Computed values

## Ba2TaSnO6 [P4/mmm], +3.6% biaxial strain in the (001) plane, other dimensions held
GGA-PBEsol results
average nearest-neighbor distance: 2.255 Å
shortest Ta–neighbor distance in the first coordination shell: 1.945 Å
largest Ta–ligand distance in the first coordination shell: 2.149 Å

## GePH6F, free-standing 2D crystal
HSE06@PBE results
remark: doubtful
electron affinity (EA): 2.67 eV

## Zr3Si3N8 [R-3m, rhombohedral]
SevenNet-0 (machine-learned potential) results
E_f: -1.02 eV/atom

## PdSe2 [Pa-3, cubic]
GGA-PBE results
average volume per atom: 20.5 Å³/atom
experiment: PdSe2 (Pbca): volume = 21.20 Å³/atom (diffraction)

## HgMnSi [F-43m, cubic], in the unit cell of AuMnSi
GGA-PBE results
total magnetic moment per atom: 1.42 μB/atom

## PbTi2SnO6 [P4/mmm, tetragonal], under an applied pressure of 1.5 GPa
PBE+U results
hole effective mass (harmonic mean over directions): 0.398 m_e

## Ti3Hf2C2N3 [R3m, rhombohedral], +2.4% (0001) biaxial strain, out-of-plane dimension fixed
GGA-PBE results
DOS within ~0.2 eV of EF: 0.299 states/eV per atom
strain energy: 22.78 meV per atom
mean in-plane stress σ∥ (positive = tensile): 13.61 GPa

## SbAlP2 [Cm, monoclinic]
GGA-PBEsol results
remark: doubtful
hole effective mass (harmonic mean over directions): 0.521 m_e

## TlFeO3 [R-3c, rhombohedral], -3% (10-10) biaxial strain, out-of-plane dimension fixed
revTPSS results
DOS within ~0.2 eV of EF: 0.465 states/eV per atom
spin polarization near the Fermi level: -42.11 %
largest on-site spin moment: 2.554 μB

## La3ScO6 [Pm]
vdW-DF results
remark: doubtful: it includes the strain energy of another functional's geometry
E_f: -3.78 eV/atom

## CsCl-type NiSi
r²SCAN results
bulk modulus B: 200 GPa
experiment: NiSi (Pnma): bulk modulus = 165 GPa (powder, 300 K, synchrotron X-ray diffraction in a diamond anvil cell)

## Nb3W3C5 [Cm, monoclinic], -1.6% biaxial strain parallel to (001)
r²SCAN results
average volume per atom: 11.5 Å³/atom

## Zr2W3N5 [I4/mmm, tetragonal]
r²SCAN results
DOS within ~0.2 eV of EF: 0.534 states/eV per atom

## CoAlCu2 [P4mm]
vdW-DF-C09 results
total magnetic moment per atom: 0.04 μB/atom

## Li4AgInSi2 [R-3m]
TPSS results
DOS within ~0.2 eV of EF: 0.317 states/eV per atom

## Cs2HfCl3I3 [R3m]
SevenNet-l3i5+D3(BJ) (machine-learned potential) results
elastic stiffness coefficient c44: 4.39 GPa